L12 Ti3Al (Pm-3m) by r2SCAN → formation energy -0.27 eV/atom [measured: Ti3Al (P63/mmc): formation enthalpy = -0.26 eV/atom]
Fe7Ni5 (P4/mmm), u: 6.6, double counting: fixed, bands: pbesol, kelvin: 600 by PBEsol+DMFT at 600 K with U = 6.6 eV and a fixed double counting → magnetic ions' share of the states at the poorer edge of the gap by DMFT, taken as 0 if there is no gap or a wide band sets it 0.00 %
strontium palladium oxide (Sr$_2$PdO$_3$) (#71) by DD-r²SCANH with spin-orbit coupling → excess of the least direct gap over the band gap by DD-r2SCANH 0.30 eV
gold indium selenide (AuInSe$_2$) (#121) by AFQMC on cohesion (with the RPA's size correction) → cohesive energy by AFQMC 3.244 eV per atom, share of the cohesive energy that comes from correlation 49 %
Ca2Nb2O7 (P21) by r²SCAN, quasi-harmonic to first order → mean linear thermal expansion at 300 K by r2SCAN 10.3 10⁻⁶/K, mean linear thermal expansion from 300 to 1000 K by r2SCAN 11.6 10⁻⁶/K, mean Grüneisen parameter at 300 K by r2SCAN 1.44, thermal pressure coefficient at 300 K by r2SCAN 3.61 MPa/K
holmium nickel phosphide (Ho$_5$Ni$_{19}$P$_{12}$) (#189) by r2SCAN → formation energy -0.94 eV/atom
lithium barium hydride (LiBaH$_3$) (#221) by r2SCAN → shear modulus 41 GPa, Young's modulus 91 GPa
ZnAlAsS (R3m) by HSEsol → theoretical least direct gap 2.17 eV, density 3.95 g/cm³, energy above competing phases 5 meV/atom